Calculated properties

HSE gives antifluorite Ca₂Ge a calculated band gap of 1.03 eV.
HSE predicts that TiAl₂La₂CaO₉ in P3c1 has a calculated band gap of 4.77 eV.
r2SCAN+rVV10 predicts that AlPt₂Na in Cmcm has a calculated band gap of 0.00 eV.
HSE predicts that La2Hf2O5S2 in I4/mmm has a calculated band gap of 3.28 eV.
HSE gives In₂Pt₂YLi₃ in R3m a calculated band gap of 0.00 eV.
HSE predicts that Al₁₇Lu₄Gd₈Si₃O₄₅N₃ in P1 has a calculated band gap of 4.90 eV.
GW (G0W0 from r2SCAN) gives TiO2 in C2/m (start: r²SCAN) a calculated band gap of 3.97 eV. In the lab, TiO2 (anatase, I41/amd) shows a band gap of 3.2 eV (bulk).
DD-r2SCANH with spin-orbit coupling predicts that MgTe₆O₁₃ in R3̄ has a calculated band gap of 4.90 eV.
GGA-PBEsol predicts that ScBiCa₂O₆ in P2₁/c has a calculated band gap of 2.16 eV.
r2SCAN+rVV10 gives Ta₅Mn₂S₁₀ in C222₁ a calculated band gap of 0.00 eV.
HSE predicts that GdHf₁₆VC₉N₃₆ in Cm has a calculated band gap of 2.81 eV.
HSE predicts that Ba3Sn2Te6 in R-3c has a calculated band gap of 1.43 eV.
HSE gives Al₂PBr₃ in I4̄2d a calculated band gap of 3.88 eV.
HSE gives MgCu₃Ba₆Li₇Ge₄Si₂S₂₄ in P2 a calculated band gap of 2.51 eV.
HSE predicts that Al₂RbCs₂AsSe₃ in P2₁/m has a calculated band gap of 2.51 eV.
r2SCAN+rVV10 gives TaNaCs₂Te₄ in Fddd a calculated band gap of 1.72 eV.
an optimally tuned hybrid with spin-orbit coupling predicts that smirnite (Bi₂O₅Te) has a calculated band gap of 3.41 eV. Experimentally, it has a band gap of 3.21 eV.
HSE gives HfPd₂Ba₄O₈ in I4̄m2 a calculated band gap of 1.78 eV.
HSE predicts that wurtzite MgTe in P63mc has a calculated band gap of 3.32 eV. As measured, MgTe (P63mc) has a band gap of 3.49 eV (β, wurtzite, direct).
HSE gives SrIn2O4 in Fd-3m a calculated band gap of 3.31 eV. As measured, SrIn2O4 (tunnel structure, Pnma) has a band gap of 3.6 eV.
HSE predicts that AcRb₂F₅ in Cmcm has a calculated band gap of 7.72 eV.
G0W0 with spin-orbit coupling predicts that AlLuO₃ in Ia3̄ has a calculated band gap of 6.91 eV.
HSE predicts that Si₃O₁₁P₂ in P1 has a calculated band gap of 7.23 eV.
G0W0 with spin-orbit coupling predicts that CdBa₂Te₃ in Pnma has a calculated band gap of 2.46 eV.